ordered Mg₀.₆Zn₀.₂Cd₀.₂ (Imm2), at 0.5 GPa / DFT-r2SCAN (remark: without LO-TO splitting) / top zone-centre optical mode 284 cm⁻¹
MgVRu2 (P4/mmm) / PBEsol+SOC (remark: doubtful: it includes the strain energy of another functional's geometry) / heat of formation -0.2 eV/atom
In₃AlP₃Sb (R3m) / SG4 / volume per atom 26 Å^3/atom
FeSi (Pm-3m), +1% biaxial strain in the (110) plane / TPSS (remark: doubtful: the average over energy may be far from the value at the Fermi level itself, and can even change the other way) / N(E) within ~0.2 eV of EF 0.312 states/eV per atom
Au₂AgPd₃In₂ (C222) / optB88-vdW (remark: doubtful: it includes the strain energy of another functional's geometry) / heat of formation -0.3 eV/atom
In₃Al₂AsSb₄ (R3m), at 2 GPa / DFT (LDA) / volume per atom 29 Å^3/atom
Ti₂Co (I4/mcm) / rVV10 / volume per atom 15 Å^3/atom [experiment: Ti2Co (Fd-3m): volume = 12.70 Å³/atom (diffraction)]
NaMgZnBO₃Br₂ (R3) / vdW-DF-cx / effective mass of electrons 0.42 m0